* monoclinic Hf3TiO8 (C2/m): DD-RSH-CAM+SOC theoretical minimum vertical band gap 5.557 eV
* monoclinic PtSBr2 (P2_1/m), (100)-plane biaxial strain: -1%: hybrid DFT (HSE06) theoretical electronic band gap 2.1 eV
* chalcopyrite CuInSe2 (I-42d), at 1 GPa: DFT-PBEsol (remark: without LO-TO splitting) ω_max(Γ) 217 1/cm; vs lab value: CuInSe2 (I-42d) at ambient pressure: highest zone-centre phonon = 212 cm⁻¹ (unpolarised far-infrared reflectivity)
* orthorhombic ZnGaNO (Pmc2_1), using the ZnAlNO cell parameters: hybrid DFT (HSE06) theoretical minimum vertical band gap 2.941 eV
* tetragonal Ti2Pt2GeSi (P-4m2), (001) biaxial strain, ε∥ = +2.4%, ε⊥ = 0: DFT (r2SCAN) strain energy 21.57 meV/atom, average in-plane stress (tensile positive) 8.112 GPa
* orthorhombic Cs2Ag2TiTe4 (C222): hybrid DFT (HSE06) theoretical electronic band gap 1.7 eV
* rhombohedral Mg3Zn4Te7 (R3m): DFT-PBEsol volume 30 Å³/atom
* tetragonal ZrPd2Au (I4/mmm): hybrid DFT (HSE06) (remark: without LO-TO splitting) ω_max(Γ) 176 1/cm